Simulation summary

OsNb₈Mo₃O₃₂ [P1, No. 1]; r2SCAN; average volume per atom: 14.0 A^3/atom
NaMg₃Al₈ [P3m1, No. 156]; r2SCAN; average volume per atom: 18.9 A^3/atom
In₇AlP₈ [F-43m, No. 216]; r²SCAN+rVV10; average volume per atom: 24.8 A^3/atom
Ta4Mo3Ir [Im-3m]; r2SCAN; average volume per atom: 16.4 A^3/atom
Gd3GaO6 [Cmc21]; r²SCAN+rVV10; average volume per atom: 13.7 A^3/atom [measured: volume = 13.90 Å³/atom (293 K, diffraction)]
Rb₂O₂ [Immm, No. 71]; r2SCAN; average volume per atom: 22.1 A^3/atom
ZrAs [Fm-3m, No. 225]; r2SCAN; average volume per atom: 20.3 A^3/atom [measured: ZrAs (P63/mmc): volume = 20.16 Å³/atom (diffraction)]
Ti₇Bi [Cmmm, No. 65]; r²SCAN+rVV10; average volume per atom: 18.2 A^3/atom
CoGa₁₅Si₁₆O₄₈ [P31m, No. 157]; r2SCAN; average volume per atom: 11.4 A^3/atom
Mn3Co4Ge [Im-3m]; r2SCAN; average volume per atom: 11.5 A^3/atom
W₂Mo₃Si₃ [Ibam, No. 72]; PBEsol; average volume per atom: 14.1 A^3/atom
TaWMo [Fmm2, No. 42]; r²SCAN+rVV10; average volume per atom: 16.3 A^3/atom